DFT results

We ran EAM (force field) on Fe5PtPd4 (P4/mmm, No. 123) and found that its average volume per atom is 13.2 Å3/atom.

We ran MACE-MPA-0 (machine-learned potential) on Mn4Ni5PdCu2 (I4mm, No. 107) and found that its average volume per atom is 12.6 Å3/atom.

We ran PET-OMat-S+D3(BJ) (machine-learned potential) on potassium bismuth sulfide (KBiS2) (P-3m1, No. 164) and found that its average volume per atom is 26.9 Å3/atom. Measurements on KBiS2 (R-3m) find a volume of 27.18 Å³/atom (293 K, diffraction).

We ran MACE-MPA-0 (machine-learned potential) on Sc4AsPSb2 (P4/mmm) and found that its average volume per atom is 22.8 Å3/atom.

When Cd6SSe4Te (C2, No. 5) is calculated with PBEsol, the average volume per atom is 28.4 Å3/atom.

We ran PBEsol on layered perovskite distrontium ruthenate and found that its average volume per atom is 13.3 Å3/atom. In the lab, it shows a volume of 13.55 Å³/atom (100 K, diffraction).

When V3Mn (Fm-3m, No. 225) is calculated with r2SCAN, the average volume per atom is 12.3 Å3/atom.

When MgHfZr3N5 (Cm, No. 8) is calculated with r2SCAN, the average volume per atom is 11.6 Å3/atom.